With DFT-LDA, we obtain for Er2CuAl3 (R-3m) (+1.6% uniaxial strain along [0001]) a net moment of 0.81 μB per atom.
Calculations on In3AlGa2As6 (P31m) with vdW-DF-cx (remark: doubtful: it includes the strain energy of another functional's geometry) yield an energy of formation of -0.25 eV per atom.
With r2SCAN+rVV10, we obtain for CaF₂ (Fm-3m) a lowest optical phonon at the zone centre (negative if imaginary) of 280.2 cm⁻¹.
With TPSS, we obtain for Ag6BiSbSe6 (R3) (+4.5% shear strain between [11-20] and [1-100]) a hole mass (harmonic mean over directions) of 0.617 m_e.
Calculations on FePt₂Ni (P4/mmm) with DFT (PBEsol) yield a volume of 13.2 Å³ per atom.
Calculations on SnSi₇Ge₈ (P-4m2) with DFT (PBEsol) (remark: without LO-TO splitting) yield a top optical phonon of 402 cm⁻¹.
As measured, Pb2BiVO6 (Pc) at ambient pressure has a volume of 16.36 Å³/atom (diffraction). With SevenNet-0 (machine-learned potential), we obtain for Pb2BiVO6 (P4/mmm) (at 6 GPa) (remark: not the ground state) a volume of 13.9 Å³ per atom.
Calculations on CaCdSi2O6 (C2/c) with PBEsol+D3(BJ) (remark: doubtful: it includes the strain energy of another functional's geometry) yield an energy of formation of -2.61 eV per atom.
Calculations on Zr₂SeTe₃ (P-3m1) with PBE+D3(BJ) yield a density of 6.367 g/cm³, a mean distance to the nearest neighbour of 2.833 Å, a lattice constant a of 3.818 Å, a lattice constant c of 26.61 Å and a mean distance from the Zr site to its 6 nearest neighbours of 2.853 Å.
Calculations on ZnMg₂N₂ (P-3m1) with DFT (PBE) yield a volume of 11.6 Å³ per atom.
With PBE+rVV10L, we obtain for TiMoSe₃Te (P3m1) a density of states within about 0.2 eV of the Fermi level of 0.314 states/eV per atom.
With DFT (PBE), we obtain for MgZn₂O₃ (P6₃mc) (remark: doubtful: the differences between the cells may be largely numerical noise or rounding) a mean electron mass of 0.22 electron masses.
Calculations on Al3PAs2 (Imm2) with DFT (PBEsol) yield a static permittivity of 11.2.
With DFT (PBE), we obtain for FePd₃PtNi₃ (P-4m2) a density of states within about 0.2 eV of the Fermi level of 1.072 states/eV per atom, a spin polarisation near the Fermi level of -57.92 % and a largest spin moment on one atom of 3.088 μB.
Calculations on antiperovskite Fe₃PdN (cell parameters taken from Fe₃NiN) with DFT (PBE) yield a mean distance to the nearest neighbour of 2.044 Å and a mean distance from the Pd site to its 12 nearest neighbours of 2.670 Å.
With PBE+D3(BJ), we obtain for a sheet of InGaS2 (on the lattice of InGaSe2) a lowest optical phonon at the zone centre (negative if imaginary) of 52.87 cm⁻¹.
With DFT-LDA, we obtain for ScBiAl₂O₆ (I-42m) (under 5 GPa pressure) a lattice constant a of 5.096 Å, a lattice constant c of 7.366 Å, a density of 7.013 g/cm³, a mean distance to the nearest neighbour of 1.939 Å, a shortest distance from O to its first shell of neighbours of 1.841 Å and a longest distance from O to its first shell of neighbours of 1.870 Å.
With LDA (VWN), we obtain for AlN (P6₃/mmc) (under 1.5 GPa pressure) a hole mass (harmonic mean over directions) of 1.733 m_e.
Calculations on GeC₂O₆ (C222) with PBE0@PBE yield a computed smallest direct gap of 7.231 eV.
With HSE06@PBE, we obtain for Mo₂SeTe₃ (P3m1) (-1.5% equibiaxial strain in (0001)) a computed band gap of 0.92 eV.
With RPBE, we obtain for In₃AlO₆ (Cm) (under 4 GPa pressure) a volume of 13.2 Å³ per atom.
With DFT (PBE), we obtain for NdCoB₂ (Pmn2₁) a density of states within about 0.2 eV of the Fermi level of 1.403 states/eV per atom, a spin polarisation near the Fermi level of 67.83 % and a largest spin moment on one atom of 3.180 μB.
With WC, we obtain for FePtNi2 (Pmmm) (+0.8% biaxial strain in the (001) plane) a density of states within about 0.2 eV of the Fermi level of 1.101 states/eV per atom, a mean Fermi velocity of 2.616 10⁵ m/s, a spin polarisation near the Fermi level of -55.75 % and a largest spin moment on one atom of 2.801 μB.
Calculations on tetragonal SiS2 (I-42d) with GW (G0W0@PBE) yield a computed smallest direct gap of 4.130 eV.
With DFT (PBEsol), we obtain for HfZrTi2O8 (Imm2) (+1.6% biaxial strain in the (001) plane, other dimensions held) a mean distance to the nearest neighbour of 1.976 Å, a shortest distance from Hf to its first shell of neighbours of 2.080 Å and a longest distance from Hf to its first shell of neighbours of 2.097 Å.
Calculations on Y₂CoOsO₇ (Imma) with PBE+U yield an energy of formation of -2.58 eV per atom.
With DFT (PBEsol), we obtain for Cd₃Cu₄O₇ (Imm2) an energy of formation of -0.70 eV per atom.
With r2SCAN meta-GGA, we obtain for CoFe₂Ni (Pmm2) (cell parameters taken from CoPd₂Ni) a net moment of 2.14 μB per atom.
Calculations on PbTiO₃ (Amm2) with HSE06 hybrid DFT yield a computed smallest direct gap of 3.716 eV.
Calculations on CdZn₃S₃Se (P3m1) (+4.5% equibiaxial strain in (0001)) with DFT (PBEsol) yield a volume of 22.6 Å³ per atom.
Experimentally, Pd3Co (phase not stated) has an ordered moment of 2 μB (for Co, neutron diffraction). With DFT (PBEsol), we obtain for Pd₃Co (C2/c) a density of states within about 0.2 eV of the Fermi level of 1.221 states/eV per atom, a spin polarisation near the Fermi level of -69.03 % and a largest spin moment on one atom of 2.054 μB.
With DFT (PBE), we obtain for MnPtNi6 (P4/mmm) a net moment of 0.91 μB per atom.